Compound & Space group & Case & Method & Remark & Result & observed \\
\hline
CaAu2GaAl & P4/nmm & - & optPBE-vdW & - & density of states within about 0.2 eV of the Fermi energy 0.437 states/eV per atom & - \\
TiCu2 & P63/mmc & - & HSE06 & - & density of states within about 0.4 eV of the Fermi energy 0.464 states/eV per atom; spin polarisation in the vicinity of the Fermi level 2.70 %; max. atomic spin moment m_s 1.502 Bohr magnetons & - \\
HgPbO3 & R-3 & (11-20) slab, slab thickness = 5.8 Å & HSE06 & - & electron affinity χ 5.89 eV & - \\
LaRuPd2Al4 & R-3m & neutral aluminum-on-lanthanum antisite, 32 atoms per supercell & HSEsol & - & density of states within about 0.4 eV of the Fermi energy 0.342 states/eV per atom & - \\
RbCN5O2 & P1 & phosphorus substitutional on nitrogen (site 4 of 5), 1 of 20 replaced & LDA & doubtful: it includes the strain energy of another functional's geometry & energy of substitution -3.41 eV & - \\
Ag2CuSnSe4 & I-42m & (100) surface, 11.4 Å film & r2SCAN & - & mean nearest-neighbor separation 2.484 Å; film thickness measured between the outermost atomic centers 11.39 Å; separation of the closest pair of atoms 2.392 Å & - \\
In2O3 & R-3 & (11-20) slab, slab thickness = 11.1 Å & HSE06 & - & theoretical electronic band gap 2.41 eV & bulk In2O3 (bixbyite, Ia-3): optical gap = 3.71 eV \\
RbAsO2 & Pbcm & neutral Li interstitial, 32-atom cell & TASK & - & total spin moment m_s of the cell 1.001 Bohr magnetons; max. atomic spin moment m_s 0.167 Bohr magnetons & - \\
Ni12AlAs3 & P4/mmm & - & PBEsol & - & E_form -0.28 eV/atom & - \\
Ba2AgGa4Ge3 & C222 & - & r2SCAN & - & density of states within about 0.4 eV of the Fermi energy 0.325 states/eV per atom & - \\
SrRh2B2 & Fddd & (010) slab, slab thickness = 4.7 Å & PBEsol & - & surface energy γ 1.63 J/m^2 & - \\
B2 PdAl & Pm-3m & Bi substituting for Pd, 1 in 16 & r2SCAN & - & a 3.089 Å; average of the 8 shortest interatomic distances from the doping site 2.863 Å; relative change in mean atomic volume 3.703 % & - \\
YNb2Pd9 & P4/mmm & neutral niobium-on-palladium antisite (site 3 of 4), 24 atoms per supercell & TM & - & density of states within about 0.4 eV of the Fermi energy 0.527 states/eV per atom & - \\
Ba4SbS2 & P21/m & neutral hydrogen at an interstitial site, 28-atom cell, chemical potentials of the pure elements & PET-MAD-S 1.6 (machine-learned potential) & - & defect formation enthalpy ΔH_f -1.40 eV & - \\
Fe3Co & C2/m & zinc substitutional on iron (site 2 of 3), 1 of 24 replaced & PBEsol & - & energy of substitution 0.18 eV & - \\
CaP4 & P21/c & neutral vacancy on the phosphorus sublattice (4-fold site), 30 atoms per supercell & sX-LDA & - & theoretical largest eigenvalue gap in the neighborhood of the Fermi level 0.445 eV; theoretical gap between the highest occupied and lowest unoccupied levels 0.445 eV; total spin moment m_s of the cell 1 Bohr magnetons; max. atomic spin moment m_s 0.283 Bohr magnetons & - \\
Mg4Co & C2/c & manganese substitutional on cobalt, 1 of 6 replaced & PBEsol & - & density of states within about 0.4 eV of the Fermi energy 0.590 states/eV per atom; spin polarisation in the vicinity of the Fermi level -34.01 %; total spin moment m_s of the cell 7.628 Bohr magnetons; max. atomic spin moment m_s 3.277 Bohr magnetons & - \\
Ca2Sn3O8 & C2/m & tantalum substitutional on tin (site 1 of 2), 1 of 6 replaced & PET-OMat-S (machine-learned potential) & - & energy of substitution -3.01 eV & - \\
Zr3Ni & Cmcm & - & LDA & - & density of states within about 0.2 eV of the Fermi energy 1.137 states/eV per atom & - \\
Ta2MoSi2C5 & P3m1 & gallium substitutional on silicon (site 1 of 2), 1 of 8 replaced & HSE06 & doubtful: it includes the strain energy of another functional's geometry & energy of substitution 0.53 eV & - \\
SrMgBiI & R-3m & two-dimensional structure, 2-layer & HSE06+D3 & - & theoretical minimum direct band gap 1.974 eV & - \\
ZrRh3Ge2 & P63/mmc & (10-10) slab, slab thickness = 11.0 Å & vdW-DF3-opt1 & - & surface energy γ 2.08 J/m^2 & - \\
wurtzite ZnTe & - & chromium substitutional on zinc, 1 of 18 replaced & HSE06 & - & theoretical largest eigenvalue gap in the neighborhood of the Fermi level 1.477 eV; theoretical gap between the highest occupied and lowest unoccupied levels 0.000 eV; total spin moment m_s of the cell 4 Bohr magnetons; max. atomic spin moment m_s 3.873 Bohr magnetons & ZnTe (P63mc): band gap = 2.3 eV (nanostructure, micro-photoluminescence of single nanowires at room temperature) \\
Ni4ZnAl3 & P4/mmm & (110) slab, slab thickness = 6.1 Å & PBEsol & - & density of states within about 0.2 eV of the Fermi energy 0.463 states/eV per atom & - \\